Computed values

tI32-BaGe3 was studied in HSEsol, where its cell volume per atom equals 23.4 Å^3/atom.
The (101) surface of Hf5Fe4Pd [P4/mmm] (6.0 Å film) was studied in HSE06 hybrid DFT (remark: doubtful: it includes the strain energy of another functional's geometry), where its surface energy per unit area equals 2.78 J m⁻².
Fe substituting for Si in orthorhombic ZnSiN2 [Pna21] (1 in 8) was studied in GGA-PBEsol (remark: doubtful), where its calculated widest band gap in the vicinity of the Fermi level equals 0.660 eV.
triclinic K4H4SeS3 [P1] was studied in r2SCAN meta-GGA, where its cell volume per atom equals 31.9 Å^3/atom.
The (10-10) surface of Rh2Ga2Ge [P-3m1] (3.6 Å film) was studied in HSE06 hybrid DFT, where its calculated bandgap equals 0.00 eV.
The Sn_As defect in tetragonal SrIr2As2 [I4/mmm] (1 out of 10) was studied in BEEF-vdW, where its DOS within ~0.4 eV of EF equals 0.450 states/eV per atom.
monoclinic Ba4N4ClF [C2] was studied in PET-MAD-S 1.6 (machine-learned potential), where its S-wave velocity of the polycrystalline material equals 2.091 km s⁻¹ and its elastic-constant Debye temperature TD equals 244.5 K.
Within r²SCAN+SOC, a (11-20)-oriented surface of trigonal NaLiZnTe2 [P3m1] (13.3 Å slab) (remark: doubtful: it includes the strain energy of another functional's geometry) is found to have a surface energy per unit area of 0.28 J m⁻².
monoclinic ZnInGeAs3 [Cm] was studied in GGA-PBEsol, where its DOS within ~0.2 eV of EF equals 0.040 states/eV per atom, its G_Hill equals 33.12 GPa, its Young's modulus (Voigt–Reuss–Hill average) equals 84.55 GPa, its Poisson's ratio from the Hill-averaged bulk and shear moduli equals 0.276, its longitudinal wave velocity of the polycrystalline aggregate equals 4.431 km s⁻¹ and its S-wave velocity of the polycrystalline material equals 2.464 km s⁻¹.
A (100)-oriented surface of tetragonal Au2Cu2Sn [P4/mbm] (13.8 Å slab) was studied in DFT-LDA (remark: doubtful: it includes the strain energy of another functional's geometry), where its surface energy per unit area equals 1.21 J m⁻².
orthorhombic USeTe [Pnma] was studied in GGA-PBEsol, where its DOS within ~0.4 eV of EF equals 2.082 states/eV per atom, its spin polarization P close to the Fermi level equals 92.38 % and its maximum local spin moment equals 1.918 Bohr magnetons.
Within r²SCAN+SOC, the Ge_Al defect (next to 12 Sc) in monoclinic Sc5Al3 [C2/m] (1 out of 12) is found to have a DOS within ~0.4 eV of EF of 0.935 states/eV per atom.
Within r2SCAN meta-GGA, CoTiO3 [R-3] is found to have a cell parameter a of 5.057 angstrom, a lattice parameter c of 13.84 angstrom, a mass per unit volume of 5.034 g/cm3, a mean NN distance of 1.910 angstrom and a mean Ti–neighbor distance (6 nearest neighbors) of 1.985 angstrom. As measured, it has a = 5.064, c = 13.908 Å (ilmenite, 150 K, neutron powder diffraction) and a density of 5 g/cm³ (rhombohedral, 298 K).
Within SevenNet-l3i5 (machine-learned potential), monoclinic Ga4P3Sb [Cm] is found to have a ΔHf of -0.31 eV/atom.
A (010)-oriented surface of monoclinic magnesium sesquicarbide [C2/m] (11.6 Å slab) was studied in r²SCAN+rVV10, where its E_vac − E_CBM equals 2.27 eV.
Within TASK, a sheet of InGa2Te2Se [Cm] (1 layer) is found to have an electron effective mass of 0.44 m_e.
A (101)-oriented surface of tetragonal Sc2Rh4Pt2B [I4/mmm] (13.8 Å slab) was studied in HSE06 hybrid DFT, where its calculated bandgap equals 0.00 eV.
The (001) surface of Au6CuAl2 [Fmmm] (12.4 Å film) was studied in r2SCAN meta-GGA, where its surface energy per unit area equals 1.07 J m⁻².
RbKNaSb [P-3m1] was studied in HISS, where its calculated min. direct gap equals 1.097 eV.
pyroxene CaZnGe2O6 was studied in r²SCAN+D3(BJ), where its calculated widest band gap in the vicinity of the Fermi level equals 3.304 eV and its calculated gap between the highest occupied and lowest unoccupied levels equals 3.304 eV.
The Pt_V defect in A15 V3Ir (1 out of 24) was studied in PET-OMAD-S (machine-learned potential), where its energy of substitution equals 0.10 eV.
Within LDA+SOC, Nb4ZnC2P [P-6m2] is found to have a DOS within ~0.4 eV of EF of 0.337 states/eV per atom.
Within HSE06 hybrid DFT, a (001)-oriented surface of monoclinic Sr2Pd2In3 [C2/m] (20.9 Å slab) is found to have a DOS within ~0.2 eV of EF of 0.412 states/eV per atom.
A neutral Sr-on-Na antisite in NaSrRu2O6 [Pmc21] (40-atom cell) was studied in GGA-PBEsol, where its DOS within ~0.4 eV of EF equals 0.621 states/eV per atom, its total spin moment ms of the cell equals 11.51 Bohr magnetons and its maximum local spin moment equals 0.856 Bohr magnetons.